NdAlO3 (R-3c): calculated and measured properties

Static dielectric constant: experiment: 22.5 (rhombohedral, microwave frequencies); 22 (powder, microwave permittivity); 22.3 (ceramic, at 10 GHz) | calculated: r²SCAN0 21.7; HSE 23.9; r²SCAN+D3 22.5; PBE0 23.6; BLYP 30.4; GGA-PBEsol 24.5; B3LYP 26.2; GGA-PBE 27.3; PBE+D3 24.5; DFT-LDA 22.8; HSE06+D3 21.2; r²SCAN 23.5; r²SCAN+D4 22.9; r²SCAN+rVV10 22.4
Lattice constant c: experiment: 12.91 Å (rhombohedral, hexagonal cell); 12.929 Å (neutron powder diffraction); 12.916 Å (powder XRD) | calculated: DFT-LDA 12.74 Å; HSE06+D3 12.77 Å; revPBE+D3 12.91 Å; r²SCAN+rVV10 12.88 Å; r²SCAN+D4 12.88 Å; GGA-PBE 13.01 Å; GGA-PBEsol 12.85 Å; HSE 12.88 Å; B3LYP 13 Å; r²SCANh 12.88 Å; PBE0 12.89 Å; r²SCAN 12.91 Å; BLYP 13.14 Å; revPBE 13.1 Å
Density: experiment: 7030 kg/m³, or 7.03 g/cm³ | calculated: GGA-PBE 6.753 g/cm³; r²SCAN 6.86 g/cm³; r²SCAN+rVV10 6.92 g/cm³; GGA-PBEsol 6.987 g/cm³; HSE 6.9 g/cm³; r²SCAN+U 6.86 g/cm³
Lattice constant a: experiment: 5.321 Å (powder XRD); 5.322 Å; 5.322 Å (neutron powder diffraction) | calculated: DFT-LDA 5.277 Å; RPBE 5.429 Å; BLYP 5.435 Å; GGA-PBEsol 5.3 Å; HSE 5.328 Å; r²SCAN 5.335 Å; r²SCAN+D3 5.318 Å; revPBE 5.417 Å; PBE0 5.328 Å; HSE06+D3 5.281 Å; GGA-PBE 5.359 Å; PBE+D3 5.347 Å; r²SCAN+rVV10 5.321 Å; r²SCAN+D4 5.323 Å
Volume: experiment: 10.69 Å³/atom (diffraction) | calculated: RPBE 11.17 Å³/atom; BLYP 11.2 Å³/atom; GGA-PBE 10.78 Å³/atom; MACE-MPA-0 (machine-learned potential) 10.87 Å³/atom; PBE0 10.56 Å³/atom; HSE 10.55 Å³/atom; GGA-PBEsol 10.42 Å³/atom; r²SCAN+rVV10 10.53 Å³/atom; r²SCAN+U 10.61 Å³/atom; B3LYP 10.85 Å³/atom; r²SCAN 10.61 Å³/atom; DFT-LDA 10.24 Å³/atom; HSE06+D3 10.28 Å³/atom; r²SCAN+D3 10.51 Å³/atom